Calculated properties

Crystal; Space group; System; experimental value; Method; Remark; Result
indium scandium zinc oxide InScZnO4; R3m, rhombohedral; +0.8% biaxial strain in the (11-20) plane; -; PET-OMat-S (machine-learned potential); -; average volume per atom 13.2 A^3/atom
niobium tungsten sulfide NbWS4; P-6m2, hexagonal; -; -; MACE-MPA-0 (machine-learned potential); doubtful: it includes the strain energy of another functional's geometry; formation energy per atom -0.89 eV per atom
delta-molybdenum mononitride; P63mc, hexagonal; -3% uniaxial strain along [0001]; -; PBEsol; -; "density of states within about 0.4 eV of the Fermi energy 0.373 states/eV per atom; strain energy 18.07 meV atom⁻¹; stress along the uniaxial loading direction (positive for tension) -18.79 GPa"
strontium aluminum zirconium oxide SrAl2ZrO6; R32, rhombohedral; -; -; SevenNet-0 (machine-learned potential); -; average volume per atom 10.5 A^3/atom
rock-salt SnS; Fm-3m; -; volume = 24.39 Å³/atom (diffraction); PBEsol; -; average volume per atom 23.7 A^3/atom
Zr8CN7; C2/m, monoclinic; +3.6% uniaxial strain along [100], other dimensions held; -; PBE; -; "density of states within about 0.4 eV of the Fermi energy 0.321 states/eV per atom; strain energy 19.96 meV atom⁻¹; stress along the uniaxial loading direction (positive for tension) 14.17 GPa"
ordered Sc0.25Ga0.5Al0.25N; P4mm, tetragonal; -; -; PBE; -; "density 5.555 g/cm³; average nearest-neighbor distance ⟨dNN⟩ 2.061 Å; lattice parameter a 3.067 Å; c 8.499 Å; average distance from the Ga site to its 6 nearest neighbors 2.151 Å"
magnesium cadmium zinc telluride MgCdZnTe3; P3m1, trigonal; +1% biaxial strain in the (0001) plane, other dimensions held; -; PBE; doubtful; "mean electronic dielectric constant ε∞ 7.739; polarization-averaged long-wavelength refractive index 2.782"
barium hafnium silver antimonide BaHfAg2Sb4; P4mm, tetragonal; -; -; LDA; -; density of states within about 0.2 eV of the Fermi energy 0.377 states/eV per atom
titanium tin sulfide TiSnS4; I-4, tetragonal; +3% uniaxial strain along [001]; -; LDA; -; average volume per atom 23.6 A^3/atom
C15 CaAl2; -; -; -; PBE; without LO-TO splitting; top zone-centre optical mode 332 cm^-1
GeSi2; C2/m, monoclinic; -3% uniaxial strain along [100]; -; HSE06@PBE; -; computed lowest direct bandgap 0.775 eV